Task: estimate the r2SCAN, quasi-harmonic to first order result for ordered Zr₀.₂₅Ti₀.₇₅N in Cmmm, orthorhombic.
Answer: mean linear thermal expansion at 300 K by r2SCAN 7.2 10⁻⁶/K, mean linear thermal expansion from 300 to 1000 K by r2SCAN 8.65 10⁻⁶/K, mean Grüneisen parameter at 300 K by r2SCAN 1.88 and thermal pressure coefficient at 300 K by r2SCAN 5.87 MPa/K

Task: estimate the r2SCAN result for MgZn₂Se₃ in Cmc2₁, orthorhombic (temperature: 300).
Answer: lattice thermal conductivity along c at 300 K by the Boltzmann equation in r2SCAN 12.73 W/(m K)
Experimentally, MgZn2Se3 (alloy, P63mc) has a thermal conductivity of 2.287 W/(m K) (295 K, photopyroelectric calorimetry).